Computed values

rock-salt KCl [Fm3̄m], at 3 GPa by MACE-MPA-0 (machine-learned potential) -> volume 28.4 Å³/atom; vs observed: KCl (Fm-3m) at ambient pressure: volume = 31.15 Å³/atom (diffraction)
Pb2TeSe [Pmc21] by rVV10 -> volume 33.6 Å³/atom
molybdenum niobium sulfide MoNbS₄ [Cmmm] by r²SCAN -> volume 19.4 Å³/atom
ordered Ge₀.₁₂₅Si₀.₈₇₅ [Cm], at 0.5 GPa by PBEsol -> volume 20.2 Å³/atom
In3AlP4 [R3m] by PET-OMat-S (machine-learned potential) -> volume 24.9 Å³/atom
zinc-blende GaAs [F4̄3m] by PET-OMAD-S (machine-learned potential) -> volume 22.7 Å³/atom; vs observed: volume = 22.59 Å³/atom (diffraction)
Ti₄CN₃ [P4/mmm], +2% uniaxial strain along [001] by GFN1-xTB (tight binding) -> volume 9.4 Å³/atom
4H-SiC, at 6 GPa by PBE -> volume 10.2 Å³/atom; vs observed: SiC (24-layer polytype, R3m) at ambient pressure: volume = 10.37 Å³/atom (diffraction)
potassium thallium aluminum fluoride KTlAl₂F₈ [Cmmm], -1% biaxial strain in the (001) plane by PET-OMat-S (machine-learned potential) -> volume 14.0 Å³/atom
Sn₃Mo₃C₄Ge₂ [P3m1] by rev-vdW-DF2 -> volume 16.7 Å³/atom
ordered Sn₀.₁₂₅Ge₀.₆₂₅Si₀.₂₅ [P3m1], P3m1 order with 30% unlike pairs by r²SCAN -> volume 23.4 Å³/atom
c-BN, at 6 GPa by PBE -> volume 5.9 Å³/atom; vs observed: BN (F-43m) at ambient pressure: volume = 5.91 Å³/atom (diffraction)
trigonal Se [P3₁21] by optB88-vdW (remark: doubtful: it relaxed to a cell whose proportions differ from the given one's by over 8%) -> volume 26.2 Å³/atom; vs observed: volume = 27.26 Å³/atom (diffraction)
HfAlC2 [P4/mmm] by PW91 -> volume 11.6 Å³/atom
Ta₂ZrCN₂ [Pm] by MACE-MPA-0 (machine-learned potential) -> volume 12.3 Å³/atom
ordered Sn₀.₂Si₀.₈ [R3m] by r²SCAN -> volume 22.9 Å³/atom
Na₆CS [P6̄m2] by SevenNet-l3i5 (machine-learned potential) -> volume 21.3 Å³/atom
ordered HfS₁.₂₅Te₀.₇₅ [Pm], +3% uniaxial strain along [010] by PBE+D3(BJ) -> volume 25.1 Å³/atom
bismuth indium oxide BiIn₃O₆ [R3], -1.2% biaxial strain in the (11-20) plane by MACE-MPA-0 (machine-learned potential) -> volume 13.9 Å³/atom
ZnSnO2 [P4/nmm] by LDA -> volume 16.3 Å³/atom
intermetallic NbMg [Pm3̄m] by PBE -> volume 18.9 Å³/atom
ScMn4Al8 [I4/mmm] by PBEsol -> volume 13.9 Å³/atom; vs observed: volume = 14.99 Å³/atom (diffraction)
lead cadmium mercury selenide PbCd₆HgSe₈ [Pm], +0.5% biaxial strain in the (001) plane by LDA -> volume 28.8 Å³/atom
barium titanium oxide Ba₃Ti₂O₇ [Fmm2], -1% biaxial strain in the (001) plane by PET-MAD-S 1.6 (machine-learned potential) -> volume 14.2 Å³/atom